Calculated properties

Formula & Space group & System & Functional & Remark & Result & measured \\
\hline
Al$_2$GeTe & I$\bar{4}$2d, No. 122 & - & r²SCAN + SOC & - & undoped Seebeck coefficient with scattering by density of states (600 K) 71 μV/K & - \\
La$_5$Ag$_2$Sb & I4/mcm, No. 140 & - & DFT-r2SCAN & - & states at the Fermi level per eV per atom of its element (La 5d) 1.21; states at the Fermi level per eV per atom of its element (La 4f) 0.11; states at the Fermi level per eV per atom of its element (Ag 4d) 0.068; states at the Fermi level per eV per atom of its element (Sb 5s) 0.031; states at the Fermi level per eV per atom of its element (Sb 5p) 0.14 & - \\
Cr2Rh8Pt & C2/m & - & DFT-r2SCAN & - & field gradient Vzz (Pt) -1.51 ×10²¹ V/m²; field gradient's asymmetry (Pt) 0.70 & - \\
C16H12BrN3S & P-1 & - & r²SCAN+rVV10 shifted to the HSE06 gap & - & direct absorption at 589 nm 23 per μm & - \\
Rb$_3$Ce$_3$CdS$_8$ & R$\bar{3}$m, No. 166 & - & r²SCAN+rVV10 & - & mean Bader charge (Rb) 0.82 e; mean Bader charge (Ce) 1.97 e; mean Bader charge (Cd) 1.01 e; mean Bader charge (S) -1.17 e & - \\
LiMg$_{14}$MnO$_{16}$ & Pmmm, No. 47 & - & r²SCAN + SOC & - & orbital moments (spins along a, Mn) -0.014 μB; orbital moments (spins along c, Mn) -0.013 μB & - \\
ZnAu$_2$O$_4$ & I4$_1$/amd, No. 141 & gold-197 Mössbauer spectra & DFT-r2SCAN & - & quadrupole splitting (Au) -1.05 mm/s; field gradient Vzz (Au) -9.91 ×10²¹ V/m²; field gradient's asymmetry (Au) 0.11 & - \\
Hf$_3$SiO$_8$ & I$\bar{4}$2m, No. 121 & samarium-on-hafnium substitution (SmHf), 2a site at x = 0, y = 0, z = 0, growth conditions giving the lowest defect formation energy & r²SCAN with HSE06 band edges & - & formation energy with Fermi level at valence band top (charge 0) 1.80 eV; formation energy with Fermi level at valence band top (charge -1) 2.73 eV & - \\
Co$_2$Ni$_5$ & C2/c, No. 15 & - & r²SCAN + SOC & - & orbital moments (spins along [0.65 0 1], Co) 0.079 μB & - \\
Sc2RhPt9 & P4/mmm & - & r²SCAN + SOC & - & orbital moments (spins along c, Rh) 0.018 μB; orbital moments (spins along a, Rh) 0.101 μB & - \\
PtSi$_3$As$_2$ & P1, No. 1 & - & DFT-r2SCAN & - & rms displacement along one axis at 298 K (Pt) 0.059 Å; rms displacement along one axis at 298 K (Si) 0.070 Å; rms displacement along one axis at 298 K (As) 0.067 Å & - \\
MgV$_5$O$_{12}$ & P1, No. 1 & - & r²SCAN+U & - & rms displacement along one axis at 0 K (Mg) 0.054 Å; rms displacement along one axis at 0 K (V) 0.041 Å; rms displacement along one axis at 0 K (O) 0.064 Å & - \\
NaAlP$_2$S$_6$ & Fdd2, No. 43 & - & DFT-r2SCAN & - & rms displacement at 298 K (Na, a) 0.167 Å; rms displacement at 298 K (Na, b) 0.164 Å; rms displacement at 298 K (Na, c) 0.157 Å; rms displacement at 298 K (Al, a) 0.125 Å; rms displacement at 298 K (Al, b) 0.109 Å; rms displacement at 298 K (Al, c) 0.098 Å & - \\
CuNb$_3$O$_8$ & P2$_1$/c, No. 14 & geometry: r2SCAN & G₀W₀@HSE06 & - & computed band gap 1.68 eV & band gap = 1.27 eV (powder, optical absorption edge) \\
Zr$_2$AuZn & P4/mmm, No. 123 & gold-197 Mössbauer spectra & DFT-r2SCAN & - & quadrupole splitting (Au) -1.85 mm/s; field gradient Vzz (Au) -17.5 ×10²¹ V/m²; field gradient's asymmetry (Au) 0.00 & - \\
Cu$_3$AuAl$_2$ & C2/m, No. 12 & gold-197 Mössbauer spectra & DFT-r2SCAN & - & quadrupole splitting (Au) -0.59 mm/s; field gradient Vzz (Au) -5.48 ×10²¹ V/m²; field gradient's asymmetry (Au) 0.37 & - \\
F-43m InAs(100) on P-4m2 InGaAs2(001) [zincblende (100)], fit 4 & - & - & r²SCAN+rVV10 & - & work of separation 1.97 J/m² & - \\
Hf$_3$Pt$_4$Si$_4$ & Immm, No. 71 & - & DFT-r2SCAN & - & field gradient Vzz (Pt) -9.71 ×10²¹ V/m²; field gradient's asymmetry (Pt) 0.35 & - \\
yttrium calcium oxyborate & Cm, No. 8 & T = 300 K & DFT-r2SCAN & - & frequency below which heat is carried (50%) 82 cm-1 & - \\
Y6Ir2O & P21/c & - & DFT-r2SCAN & - & field gradient Vzz (Ir) 24.0 ×10²¹ V/m²; field gradient's asymmetry (Ir) 0.27; quadrupole coupling size (Ir) 474 MHz; highest NQR line (Ir) 240 MHz & - \\
PtAl$_3$ & Cmcm, No. 63 & - & DFT-r2SCAN & - & field gradient Vzz (Pt) -12.8 ×10²¹ V/m²; field gradient's asymmetry (Pt) 0.55 & - \\
stannite CuZn$_2$InS$_4$ & I$\bar{4}$2m, No. 121 & - & DFT-r2SCAN & - & hole polaron mass 1.1 m_e & - \\
CuNi$_5$Se$_8$ & F$\bar{4}$3m, No. 216 & - & DFT-r2SCAN & - & Curie Weiss temperature -52 K; spin wave stiffness 2230 meV Å²; exchange stiffness 5.5 pJ/m & - \\
Bi$_2$Se$_3$O$_{10}$(100) with a NiSb$_2$(110) overlayer & - & - & r²SCAN+rVV10 with HSE06 band edges & this method failed a lab check: a barrier's change between two metals on one substrate & electron barrier 1.64 eV & - \\